First-principles data

We ran PBE on CuAu-ordered Ga₂PAs (biaxially strained by +1% in the (001) plane) and found that its a is 4.017 Å, its unit-cell edge length c is 5.577 Å, its ρ_calc is 4.528 g/cc, its average nearest-neighbour interatomic distance is 2.430 Å, its shortest center-to-vertex distance in the P coordination polyhedron is 2.416 Å and its d_max from P to its first coordination shell is 2.416 Å.
We ran bond-order (force field) on zinc-blende GaAs in F-43m and found that its V/N is 22.7 Å^3/atom. As measured, it has a volume of 22.59 Å³/atom (diffraction).
We ran MACE-MPA-0 (machine-learned potential) on monoclinic Pt₈GeSi₇ in Cm, #8 and found that its lowest Γ-point phonon frequency excluding acoustic modes (imaginary reported as negative) is 19.47 cm-1.
We ran PBEsol on tetragonal Cs₂AuF₄ in I4/mmm, #139 and found that its a is 4.685 Å, its unit-cell edge length c is 13.79 Å, its ρ_calc is 5.911 g/cc, its average nearest-neighbour interatomic distance is 2.392 Å and its d_max from Au to its first coordination shell is 2.342 Å.
When fluorite-type Al2Cu in Fm-3m is calculated with PBEsol, the V/N is 15.7 Å^3/atom. Measurements on Al2Cu (I4/mcm) find a volume of 14.96 Å³/atom (diffraction).
When cubic CoFe in Pm-3m, #221 (uniaxially strained by -1% along [111]) is calculated with LDA, the V/N is 10.6 Å^3/atom. Experimentally, unstrained CoFe (Pm-3m) has a volume of 11.66 Å³/atom (diffraction).
We ran LDA on monoclinic Mg₂PbGeO₄ in Cm, #8 (remark: doubtful: the cell isn't fully relaxed) and found that its V/N is 12.3 Å^3/atom.
We ran PBE on Ga5AlN3Sb3 in R3 and found that its density of states N(E) averaged over approximately E_F ± 0.4 eV is 0.297 states/eV per atom.
We ran GW (G₀W₀@PBEsol) on orthorhombic LaAlO₃ in Imma, #74 (biaxially strained by +3.6% in the (001) plane) and found that its calculated E_g^dir is 5.270 eV. Experimentally, unstrained LaAlO3 (perovskite, R-3c) has a band gap of 5.6 eV.
We ran PBE0 on tetragonal Pb₂ScBiO₆ in P4/mmm, #123 and found that its calculated E_g^dir is 1.523 eV.
We ran PBE on beta-NaS in P63/mmc (+2% biaxial strain in the (0001) plane) and found that its E_strained − E_unstrained is 3.903 meV/atom and its average of the two in-plane principal stresses (tension taken as positive) is 1.327 GPa.
When monoclinic HfPtS₄ in P2/m, #10 is calculated with PBE+D3(BJ), the conduction-band effective mass is 0.41 m0.
We ran MACE-MPA-0 (machine-learned potential) on tetragonal Mn₂PtZn in P4mm, #99 (remark: not the ground state; doubtful: it relaxed to a cell whose proportions differ from the given one's by over 8%) and found that its V/N is 13.5 Å^3/atom.
We ran PBEsol on tetragonal Pb₂SnHfO₆ in P4mm, #99 and found that its ΔE relative to P4/mmm is -23.57 meV/atom and its hole effective mass (harmonic mean over directions) is 0.667 m0.
When half-Heusler MgAuSn is calculated with PW91, the V/N is 23.0 Å^3/atom. As measured, it has a volume of 21.95 Å³/atom (diffraction).
We ran PET-OMat-S+D3(BJ) (machine-learned potential) on orthorhombic RbYOTe in Pmm2, #25 (biaxially strained by -2.25% in the (001) plane) and found that its E_strained − E_unstrained is 5.385 meV/atom and its average of the two in-plane principal stresses (tension taken as positive) is -1.151 GPa.
We ran PBEsol on orthorhombic Ti₂TaPd₃Ge₃ in Amm2, #38 (biaxially strained by -1.5% in the (100) plane) and found that its calculated energy gap is 0.00 eV.
We ran CHGNet 0.3.0 (machine-learned potential) on B2 TiPt (under 9 GPa) and found that its V/N is 15.2 Å^3/atom. When TiPt (Pm-3m) at ambient pressure is measured, the volume is 16.26 Å³/atom (diffraction).
When MnFe2Si in Fm-3m is calculated with LDA (remark: not the ground state), the magnetic moment is 0.75 μB per atom. When it is measured, the saturation moment per atom is 0.525 μB (magnetization).
We ran PBE on monoclinic GaAlSb₂ in Cm, #8 and found that its a is 6.373 Å, its unit cell dimension b is 5.491 Å, its unit-cell edge length c is 6.311 Å, its ρ_calc is 5.893 g/cc, its average nearest-neighbour interatomic distance is 2.834 Å and its angle between the a and c axes of the conventional cell is 119.8 degrees.
We ran r2SCAN on trigonal MnCuTe₂ in P-3m1, #164 and found that its density of states N(E) averaged over approximately E_F ± 0.2 eV is 0.328 states/eV per atom, its ⟨v_F⟩ is 6.335 10⁵ m/s, its spin polarization ratio near the Fermi energy is 76.46 % and its largest local magnetic moment (spin contribution) is 4.115 μB.
We ran SevenNet-l3i5 (machine-learned potential) on TiN (remark: without LO-TO splitting) and found that its highest Γ-point phonon frequency is 486 cm-1.
When Cu is calculated with PBEsol, the average nearest-neighbour interatomic distance is 2.522 Å, the a is 3.566 Å and the average distance from the Cu site to its 12 nearest neighbors is 2.522 Å. When it is measured, a = 3.62 Å (fcc).
When Ga2AlAsSb2 in P3m1 is calculated with PBEsol, the formation energy per atom is -0.16 eV/atom.